DFT results

Crystal  Symmetry  experiment  Method  Remark  Result
Heusler Ni2TiGa  -  volume 12.71 Å³/atom (diffraction)  HSEsol  -  cell volume per atom 12.1 A^3/atom
hcp osmium  -  a = 2.734, c = 4.32 Å (299 K)  BEEF-vdW  -  a 2.758 Å; c lattice constant 4.355 Å
NaYbP2S6  P-1  -  vdW-DF-cx  -  a 6.825 Å; cell length b 7.068 Å; c lattice constant 9.018 Å; unit-cell parameter α 87.85 deg; unit-cell angle β 87.54 deg; γ 89.24 deg
TiS3  P21/m  highest zone-centre phonon 559 cm⁻¹ (Ag diatomic S-S stretch, Raman)  HSEsol  without LO-TO splitting  highest optical phonon frequency at Γ 589 cm^-1
scheelite calcium wolframate  -  volume 13.04 Å³/atom (298 K, diffraction)  r2SCAN meta-GGA  -  cell volume per atom 13.0 A^3/atom
wurtzite-stannite copper cadmium germanium sulfide  -  -  BLYP  -  formation energy -0.44 eV/atom
chalcostibite CuSbS2  Pnma  formation enthalpy -126.9 kJ/mol (powder, 298 K, EMF with a Cu+ solid electrolyte)  optB86b-vdW  -  formation energy -0.29 eV/atom
Cs2KMnF6  Fm-3m  -  r2SCAN meta-GGA  -  formation energy -3.04 eV/atom
2H-WSe2  P63/mmc  -  DFT-LDA  -  NAC-corrected ω_max at Γ 310 cm^-1
NaCl-type lithium hydride  -  a = 4.083 Å (fcc)  r2SCAN meta-GGA  -  a 4.012 Å
9R-barium ruthenium trioxide  -  -  r2SCAN+rVV10  -  local spin moment on Ru 0.85 Bohr magnetons
CsIO3  R3m  band gap 4.2 eV (powder)  HSE06, corrected for spin-orbit coupling  -  calculated bandgap 4.37 eV
rhombohedral bismuth iron oxide  R3c  C44 40 GPa (by acoustic pump-probe spectroscopy, on a single crystal)  PBE0  -  elastic stiffness coefficient c33 142 GPa; elastic stiffness coefficient c44 28.1 GPa; elastic stiffness coefficient c66 55.8 GPa
B2 thallium monobromide  -  static permittivity 29.8 (BCC, 300 K)  r2SCAN+rVV10  -  static relative permittivity 37.0
tetragonal palladium monosulfide  -  volume 17.07 Å³/atom (diffraction)  DFT-LDA  -  cell volume per atom 16.5 A^3/atom
B2 ScAg  Pm-3m  volume 19.86 Å³/atom (diffraction)  PET-OMATPES (a learned potential that was trained on r2SCAN), at its own relaxed structure and not DFT's  -  cell volume per atom 20.0 A^3/atom